Simulation summary

Q: What does DFT (r2SCAN) give for B2 CoFe (Pm-3m)?
A: The compression modulus is 197 GPa.
Experimentally, it has a bulk modulus of 188 GPa (300 K).

Q: What does PET-OMAD-S (machine-learned potential) give for Ru₃O (P3̄1c)?
A: The compression modulus is 272 GPa.

Task: estimate the CHGNet 0.3.0 (machine-learned potential) result for InBiNi₂O₆ (R3).
Answer: compression modulus 91 GPa

Q: What does PBE+D3(BJ) give for hafnium diselenide (P6₃mc) (at the lattice parameters of HfS₂)?
A: The compression modulus is 70 GPa.

Q: What does PET-MAD-S 1.6 (machine-learned potential) give for HfZrCN (P3m1)?
A: The compression modulus is 222 GPa.

Task: estimate the MACE-MPA-0 (machine-learned potential) result for PbTiO₂Se (P4/mmm) (at the lattice parameters of PbTiO₂S).
Answer: compression modulus 135 GPa

Q: What does DFT (r2SCAN) give for BaAg₂S₂ (P3̄m1)?
A: The compression modulus is 56 GPa.

Q: What does DFT (PBEsol) give for TiSiC₂ (P6₃mc)?
A: The compression modulus is 187 GPa.